Compound  Space group  System  Theory  Remark  Volume [Å³/atom]  experimental value
VTiB2  Pmc2_1, No. 26  at a pressure of 15 GPa  DFT-PBEsol  -  9  -
Ti6Mo7  R-3m  -  DFT-PBEsol  -  16  -
Bi2Au2O2SSe  P4mm, No. 99  -  HSE06+D3  -  18  -
Ga2CuTi6  P-62m, No. 189  -  DFT-HSE06  -  16  -
BiSeBr  P21/m  -  HSE06+D3  -  33  -
PNO2Cl6  C2/m, No. 12  -  rev-vdW-DF2  -  21  -
AlCuSSe  Pc, No. 7  P1 ordering, 50% unlike pairs  SevenNet-l3i5+D3(BJ) (machine-learned potential)  -  20  -
IrCoRhV  Pmmm, No. 47  -1.6% (001) biaxial strain  PET-OMat-S (machine-learned potential)  -  13  -
C6H14F2N2O10Sn2  P-1, No. 2  at a pressure of 1 GPa  rVV10  -  9  C6H14F2N2O10Sn2 (P-1) at ambient pressure: volume = 9.83 Å³/atom (diffraction)
TeSe3O  P1, No. 1  +1.5% [010] uniaxial strain  DFT-PBEsol  -  24  -
La4GeSi3  Pmm2, No. 25  -0.75% (001) biaxial strain  PET-MAD-S 1.6 (machine-learned potential)  -  26  -
CdAuY4  P4/mmm, No. 123  -  MACE-MPA-0 (machine-learned potential)  -  28  -
YFeB  P4/nmm  +2% biaxial strain in the (001) plane  MS1  doubtful: it relaxed to a cell whose proportions differ from the given one's by over 8%  16  -
Pb2Ag6Ca  P4/mmm, No. 123  -  DFT-PBEsol  -  21  -
bcc Ar  Im-3m  at 4 GPa  r2SCAN+D3(BJ)  -  26  -
TlY3Mg2  P-3m1, No. 164  -  WC  -  26  -
MoW3O12  I4mm, No. 107  -  DFT-PBEsol  -  14  -
Al5Co2Ru3  R-3m, No. 166  at a pressure of 12 GPa  LAK  -  12  -
Sn2CdMgO6  R3, No. 146  -  MS1  -  12  -
americium (Am)  I4/mmm, No. 139  -  DFT (LDA)  -  22  Am (Fm-3m): volume = 29.30 Å³/atom (diffraction)
LiGaC  P63/mmc  -  DFT-PBEsol  -  12  -
D0a Ni3Mo  -  -2.4% (010) biaxial strain  DFT-PBEsol  -  11  unstrained Ni3Mo (Pmmn): volume = 11.90 Å³/atom (diffraction)
InFe6Ge  P4/mmm, No. 123  -  DFT-PBEsol  -  12  -
ZnHgMgSe3  Imm2, No. 44  -  DFT (LDA)  -  25  -
Al5NbTi6  Cmmm, No. 65  -  SevenNet-l3i5 (machine-learned potential)  doubtful: it relaxed to a cell whose proportions differ from the given one's by over 8%  17  -
Rb5AgO2Te  P4/mmm  -  DFT-PBEsol  -  33  -
AuCa2O2I  R-3m, No. 166  +1.5% (10-10) biaxial strain  DFT-r2SCAN  -  22  -
Ba2SrZr3O9  Cmm2  -  SevenNet-l3i5 (machine-learned potential)  -  15  -
LaGaPBi  C222_1, No. 20  -  DFT-PBEsol  -  25  -
tricobalt phosphide (Co3P)  I-4, No. 82  -  SevenNet-l3i5 (machine-learned potential)  -  11  -
Mo5Ta3  R32, No. 155  -  MACE-MPA-0 (machine-learned potential)  -  17  -
IrCo3Ag4Te8  R-3m, No. 166  -  DFT-r2SCAN  -  26  -